CSi2 [P3m1, trigonal]
functional: GGA-PBEsol
density of electronic states g(E) within roughly 0.2 eV on either side of the Fermi level: 0.201 states/eV per atom

φ-AgIn2
functional: GGA-PBE
density of electronic states g(E) within roughly 0.2 eV on either side of the Fermi level: 0.418 states/eV per atom

Li2IrGa [F-43m]
functional: GGA-PBEsol
density of electronic states g(E) within roughly 0.2 eV on either side of the Fermi level: 0.284 states/eV per atom
mean magnitude of the group velocity on the Fermi surface: 8.434 10⁵ m/s
arithmetic mean of the Voigt and Reuss shear moduli: 43.91 GPa
Young's modulus E in the Hill approximation: 115.8 GPa
c11: 132.5 GPa
c12: 92.96 GPa

AgCuRu [P3m1, trigonal]
functional: optB88-vdW
density of electronic states g(E) within roughly 0.2 eV on either side of the Fermi level: 0.980 states/eV per atom
mean magnitude of the group velocity on the Fermi surface: 3.838 10⁵ m/s

Ni3Y2S2 [R-3m, rhombohedral]
functional: GGA-PBEsol
remark: doubtful
density of electronic states g(E) within roughly 0.2 eV on either side of the Fermi level: 0.346 states/eV per atom

A15 Nb3In
functional: r²SCAN
density of electronic states g(E) within roughly 0.2 eV on either side of the Fermi level: 1.478 states/eV per atom

NbMo3 [P2/m, monoclinic]
functional: LDA (VWN)
density of electronic states g(E) within roughly 0.2 eV on either side of the Fermi level: 0.503 states/eV per atom
mean magnitude of the group velocity on the Fermi surface: 7.322 10⁵ m/s

SnSi3 [P3m1, trigonal], on the lattice of GeSi3
functional: revTPSS
density of electronic states g(E) within roughly 0.2 eV on either side of the Fermi level: 0.132 states/eV per atom

VWCP [R3m, rhombohedral]
functional: r²SCAN
density of electronic states g(E) within roughly 0.2 eV on either side of the Fermi level: 0.486 states/eV per atom
mean magnitude of the group velocity on the Fermi surface: 3.664 10⁵ m/s
direction-averaged Drude plasma frequency: 4.051 eV
in-plane Drude plasma frequency: 4.454 eV
unscreened plasma frequency along c: 3.092 eV
⟨ρλ⟩ (orientational average): 12.73 10⁻¹⁶ Ω m²

Au2AgIn [P3m1, trigonal]
functional: DFT-LDA
remark: doubtful
density of electronic states g(E) within roughly 0.2 eV on either side of the Fermi level: 0.231 states/eV per atom

HfZrTi2N4 [I-4m2]
functional: r²SCAN
density of electronic states g(E) within roughly 0.2 eV on either side of the Fermi level: 0.389 states/eV per atom

nickeline (NiAs), +2% biaxial strain in the (11-20) plane
functional: GGA-PBEsol
density of electronic states g(E) within roughly 0.2 eV on either side of the Fermi level: 0.544 states/eV per atom
mean magnitude of the group velocity on the Fermi surface: 5.892 10⁵ m/s
direction-averaged Drude plasma frequency: 6.454 eV
⟨ρλ⟩ (orientational average): 8.397 10⁻¹⁶ Ω m²
strain energy Es: 6.345 meV atom⁻¹
mean biaxial stress (tension positive): 3.511 GPa

LiAg [Pm-3m, cubic], on the lattice of ScAg
functional: WC
density of electronic states g(E) within roughly 0.2 eV on either side of the Fermi level: 0.302 states/eV per atom

γ''-NbNi3 [I4/mmm]
functional: r²SCAN
density of electronic states g(E) within roughly 0.2 eV on either side of the Fermi level: 0.387 states/eV per atom
mean magnitude of the group velocity on the Fermi surface: 4.303 10⁵ m/s

AgAl [P-3m1, trigonal]
functional: r²SCAN
remark: doubtful
density of electronic states g(E) within roughly 0.2 eV on either side of the Fermi level: 0.232 states/eV per atom

NbSiAs [P4/nmm, tetragonal], at 2 GPa
functional: r²SCAN
density of electronic states g(E) within roughly 0.2 eV on either side of the Fermi level: 0.179 states/eV per atom
direction-averaged Drude plasma frequency: 2.176 eV
in-plane Drude plasma frequency: 2.248 eV
unscreened plasma frequency along c: 2.027 eV
⟨ρλ⟩ (orientational average): 49.39 10⁻¹⁶ Ω m²
bulk resistivity × MFP, basal plane: 45.48 10⁻¹⁶ Ω m²

HfVNbN3 [I4mm], on the lattice of HfTiNbN3
functional: PBE+rVV10L
density of electronic states g(E) within roughly 0.2 eV on either side of the Fermi level: 0.559 states/eV per atom

B2 TiRu [Pm-3m], +1% biaxial strain in the (001) plane
functional: GGA-PBE
density of electronic states g(E) within roughly 0.2 eV on either side of the Fermi level: 0.270 states/eV per atom
mean magnitude of the group velocity on the Fermi surface: 6.495 10⁵ m/s
direction-averaged Drude plasma frequency: 4.875 eV
in-plane Drude plasma frequency: 4.859 eV
unscreened plasma frequency along c: 4.908 eV
⟨ρλ⟩ (orientational average): 14.82 10⁻¹⁶ Ω m²

MoWC2 [P-3m1]
functional: r²SCAN
density of electronic states g(E) within roughly 0.2 eV on either side of the Fermi level: 0.321 states/eV per atom
mean magnitude of the group velocity on the Fermi surface: 3.682 10⁵ m/s

Ti [P6/mmm, hexagonal], +1% uniaxial strain along [1-100], other dimensions held
functional: r²SCAN
density of electronic states g(E) within roughly 0.2 eV on either side of the Fermi level: 0.793 states/eV per atom
mean magnitude of the group velocity on the Fermi surface: 2.140 10⁵ m/s
direction-averaged Drude plasma frequency: 2.596 eV
⟨ρλ⟩ (orientational average): 20.97 10⁻¹⁶ Ω m²
strain energy Es: 1.083 meV atom⁻¹
longitudinal stress in uniaxial tension (+) or compression (−): 2.080 GPa
experiment: unstrained Ti (P63/mmc): plasma energy = 2.52 eV (Drude fit by eye to infrared optical constants)

TiTaCN [P3m1], on the lattice of ZrTaCN
functional: r²SCAN
density of electronic states g(E) within roughly 0.2 eV on either side of the Fermi level: 0.276 states/eV per atom
mean magnitude of the group velocity on the Fermi surface: 3.654 10⁵ m/s

TiP-type ZrAs [P63/mmc, hexagonal], +1% biaxial strain in the (0001) plane
functional: WC
density of electronic states g(E) within roughly 0.2 eV on either side of the Fermi level: 0.321 states/eV per atom
strain energy Es: 2.238 meV atom⁻¹
mean biaxial stress (tension positive): 1.770 GPa

D022 TaAl3 [I4/mmm]
functional: r²SCAN
density of electronic states g(E) within roughly 0.2 eV on either side of the Fermi level: 0.134 states/eV per atom
direction-averaged Drude plasma frequency: 1.949 eV
in-plane Drude plasma frequency: 1.930 eV
unscreened plasma frequency along c: 1.986 eV
⟨ρλ⟩ (orientational average): 52.03 10⁻¹⁶ Ω m²
bulk resistivity × MFP, basal plane: 58.85 10⁻¹⁶ Ω m²

TiWGe4 [P4/mmm, tetragonal]
functional: GGA-PBEsol
density of electronic states g(E) within roughly 0.2 eV on either side of the Fermi level: 0.350 states/eV per atom
direction-averaged Drude plasma frequency: 4.540 eV
in-plane Drude plasma frequency: 4.934 eV
unscreened plasma frequency along c: 3.625 eV
⟨ρλ⟩ (orientational average): 14.74 10⁻¹⁶ Ω m²
bulk resistivity × MFP, basal plane: 12.71 10⁻¹⁶ Ω m²

ZrHfCN [P4/mmm]
functional: PBE+SOC
density of electronic states g(E) within roughly 0.2 eV on either side of the Fermi level: 0.233 states/eV per atom
mean magnitude of the group velocity on the Fermi surface: 8.496 10⁵ m/s

B1 ScS, at 8 GPa
functional: r²SCAN
density of electronic states g(E) within roughly 0.2 eV on either side of the Fermi level: 0.467 states/eV per atom
mean magnitude of the group velocity on the Fermi surface: 8.069 10⁵ m/s
direction-averaged Drude plasma frequency: 7.068 eV
⟨ρλ⟩ (orientational average): 8.375 10⁻¹⁶ Ω m²

rock salt YAs
functional: WC
density of electronic states g(E) within roughly 0.2 eV on either side of the Fermi level: 0.116 states/eV per atom
direction-averaged Drude plasma frequency: 2.515 eV
⟨ρλ⟩ (orientational average): 56.60 10⁻¹⁶ Ω m²

Hf2ZrC3 [P-3m1], on the lattice of Hf2TiC3
functional: r²SCAN
density of electronic states g(E) within roughly 0.2 eV on either side of the Fermi level: 0.122 states/eV per atom
direction-averaged Drude plasma frequency: 3.549 eV
in-plane Drude plasma frequency: 3.530 eV
unscreened plasma frequency along c: 3.587 eV
⟨ρλ⟩ (orientational average): 28.39 10⁻¹⁶ Ω m²
bulk resistivity × MFP, basal plane: 29.04 10⁻¹⁶ Ω m²

ZrTaNb2N4 [P-6m2, hexagonal]
functional: r²SCAN
density of electronic states g(E) within roughly 0.2 eV on either side of the Fermi level: 0.221 states/eV per atom
arithmetic mean of the Voigt and Reuss shear moduli: 195.8 GPa
Young's modulus E in the Hill approximation: 487.2 GPa
c11: 593.8 GPa
c12: 202.7 GPa
c13: 154.7 GPa

kotulskite (PdTe) [P63/mmc]
functional: GGA-PBEsol
density of electronic states g(E) within roughly 0.2 eV on either side of the Fermi level: 0.488 states/eV per atom
mean magnitude of the group velocity on the Fermi surface: 6.029 10⁵ m/s
direction-averaged Drude plasma frequency: 5.969 eV
in-plane Drude plasma frequency: 5.438 eV
unscreened plasma frequency along c: 6.909 eV
⟨ρλ⟩ (orientational average): 9.357 10⁻¹⁶ Ω m²

Sc2C [R-3m, rhombohedral]
functional: GGA-PBE
density of electronic states g(E) within roughly 0.2 eV on either side of the Fermi level: 0.803 states/eV per atom
mean magnitude of the group velocity on the Fermi surface: 1.871 10⁵ m/s

body-centered cubic Ag
functional: GGA-PBE
remark: doubtful
density of electronic states g(E) within roughly 0.2 eV on either side of the Fermi level: 0.290 states/eV per atom